DFT results

According to r²SCAN+rVV10, trigonal Cs2Ba5S2 (#164) has a density of 3.35 g/cm³, an energy above competing phases of 63 meV/atom, a cohesive energy of 3.12 eV/atom and a states at Fermi level of 0.63 per eV per atom.

At the r²SCAN, against HSE06's band edges level, the point defect B_Si in tetragonal silicon(IV) sulfide (#122) shows a defect's acceptor level, above the valence-band top of 2.51 eV and a defect's deepest level, from the nearer band edge of 2.23 eV.

At the HSE06 hybrid DFT level, chalcopyrite silver thioaluminate (#122) shows a magnetic moment of 0.00 μB per atom.

At the r²SCAN+rVV10 level, trigonal Li2Ba2AgAsTe2 (#156) shows a shear modulus of 22 GPa and a Young's modulus of 54 GPa.

At the r²SCAN+rVV10 level, Ca3HfP2Se2 (R-3m) shows a shear modulus of 50 GPa and a Young's modulus of 122 GPa.

According to HSE06 hybrid DFT, monoclinic Ag2BiBr2F3 (#12) has a theoretical least direct gap of 2.99 eV, a theoretical band gap with spin-orbit coupling of 2.87 eV, a density of 5.23 g/cm³ and an energy above competing phases of 82 meV/atom.

At the r2SCAN meta-GGA level, orthorhombic silver sesquioxide(011) (#43) (remark: may be polar) shows a surface energy of 0.90 J/m².

According to r2SCAN meta-GGA, orthorhombic Ti3CuSi3 (#63) has a shear modulus of 102 GPa and a Young's modulus of 252 GPa.

At the r2SCAN meta-GGA level, rhombohedral Na2TaNbO6 (#146) shows a magnetic moment of 0.00 μB per atom.

According to r2SCAN meta-GGA, rhombohedral W2O7(10-11) (#146) has a surface energy of 0.67 J/m².

According to the study of a defect (r²SCAN, against HSE06's band edges), interstitial H in Zn2GeO4 (R-3) has a defect's formation energy in mid-gap, under the growth that favours it of -0.18 eV.

In the lab, BiO2 (C2/c) shows a band gap of 2.0 eV (powder). According to HSE06 hybrid DFT, BiO2 (Pna21) has a theoretical least direct gap of 2.28 eV.

At the r2SCAN meta-GGA level, triclinic Ba2Ru7O18 (#2) shows a formation energy of -1.51 eV per atom.

At the r2SCAN meta-GGA level, Ni7Pt5 (P2) shows a shear modulus of 85 GPa and a Young's modulus of 225 GPa.

According to r2SCAN meta-GGA, YTaBe2Si2 (P-3m1) has a density of 6.44 g/cm³, an energy above competing phases of 75 meV/atom, a cohesive energy of 5.37 eV/atom and a states at Fermi level of 0.18 per eV per atom.

According to r2SCAN meta-GGA, trigonal Li2Ta7C6N2 (#164) has a density of 12.77 g/cm³, an energy above competing phases of 37 meV/atom, a cohesive energy of 7.46 eV/atom and a states at Fermi level of 0.27 per eV per atom.